First-principles data

According to DFT-PBEsol, trigonal IrPt (P-3m1) has a volume per atom of 14.6 A^3/atom.
When unstrained Si (Fd-3m) is measured, the volume is 20.02 Å³/atom (diffraction). According to PET-OMAD-S (machine-learned potential), cubic Si (Pm-3m) (-1% (111) biaxial strain) has a volume per atom of 15.7 A^3/atom.
At the DFT-PBEsol level, tetragonal GeSb2Te4 (I-4m2) shows a volume per atom of 31.9 A^3/atom.
As measured, unstrained Br2Hg (Cmc21) has a volume of 32.73 Å³/atom (diffraction). According to r2SCAN+D3(BJ), tetragonal Br2Hg (P4_2/nmc) (-2% (001) biaxial strain) has a volume per atom of 32.8 A^3/atom.